{"formula": "Lu2Si2O7", "sg": "C2/m", "case": "-3% (100) biaxial strain", "xc": "PBEsol+D3(BJ)", "volume [Å³/atom]": 11.9, "experiment": "unstrained Lu2Si2O7 (C2/m): volume = 12.51 Å³/atom (293 K, diffraction)"}
{"formula": "chalcopyrite CuGaSe2", "sg": "I-42d", "xc": "DFT (LDA)", "volume [Å³/atom]": 21.1, "experiment": "volume = 21.76 Å³/atom (293 K, diffraction)"}
{"formula": "RhAgCu4", "sg": "P4/mmm", "xc": "PET-OMAD-S (machine-learned potential)", "volume [Å³/atom]": 12.6}
{"formula": "HfZrPtSe6", "sg": "P3m1", "xc": "DFT-PBEsol", "remark": "doubtful: the gap is so narrow that the bands may be crossed or inverted", "theoretical smallest direct gap [eV]": 0.876}
{"formula": "TiTaGaC", "sg": "P-3m1", "xc": "optB88-vdW", "remark": "doubtful: the cell isn't fully relaxed", "density of states within about 0.2 eV of the Fermi level [states/eV per atom]": 0.305}
{"formula": "Zr2NbVN4", "sg": "P3m1", "xc": "MS-B86bl", "formation energy [eV/atom]": -1.20}
{"formula": "Ta3Cr", "sg": "P4/mmm", "xc": "BLYP", "density of states within about 0.2 eV of the Fermi level [states/eV per atom]": 1.395, "mean Fermi velocity [10⁵ m/s]": 4.358}
{"formula": "Pb2HfZrO6", "sg": "R3", "xc": "DFT-PBEsol", "electron effective mass [m_e]": 0.97}
{"formula": "Y3SbTe2", "sg": "P-3m1", "case": "in the In3SbTe2 lattice", "xc": "DFT-PBEsol", "resistivity from phonons at 300 K (in the basal plane) [μΩ cm]": 32.45, "resistivity from phonons at 300 K (along c) [μΩ cm]": 31.13, "electron-phonon coupling constant λ": 0.496, "electrons' mean free path at 300 K [nm]": 5.044}
{"formula": "Sr2SnF8", "sg": "C2/m", "xc": "hybrid DFT (HSE06)", "remark": "without LO-TO splitting", "highest zone-center phonon [cm-1]": 612}
{"formula": "Sc6In2O", "sg": "Fm-3m", "xc": "DFT-PBEsol", "Poisson's ratio (Hill average)": 0.263, "longitudinal speed of sound in a polycrystal [km/s]": 5.438, "transverse speed of sound in a polycrystal [km/s]": 3.085, "elastic Debye temperature [K]": 379.8}
{"formula": "YCu2P2", "sg": "P-3m1", "xc": "DFT-PBEsol", "density of states within about 0.2 eV of the Fermi level [states/eV per atom]": 0.458, "shear modulus (Hill average) [GPa]": 46.78, "Young's modulus (Hill average) [GPa]": 123.8, "elastic constant C11 [GPa]": 198.8, "elastic constant C12 [GPa]": 72.10, "elastic constant C13 [GPa]": 80.74}
{"formula": "Cd4STe3", "sg": "Pmm2", "xc": "hybrid DFT (HSE06)", "theoretical band gap [eV]": 1.34}
{"formula": "In3BN2P2", "sg": "P-4m2", "xc": "DFT (r2SCAN)", "volume [Å³/atom]": 16.8}
{"formula": "Mg2CoZn2Cu", "sg": "C2/m", "xc": "DFT (r2SCAN)", "lowest optical phonon at the zone centre (negative if imaginary) [cm⁻¹]": 102.2}
{"formula": "MoP2", "sg": "C2/m", "case": "+1.5% (001) biaxial strain", "xc": "PET-OMat-S (machine-learned potential)", "energy relative to the unstrained cell [meV/atom]": 5.386, "mean in-plane stress, positive in tension [GPa]": 3.776}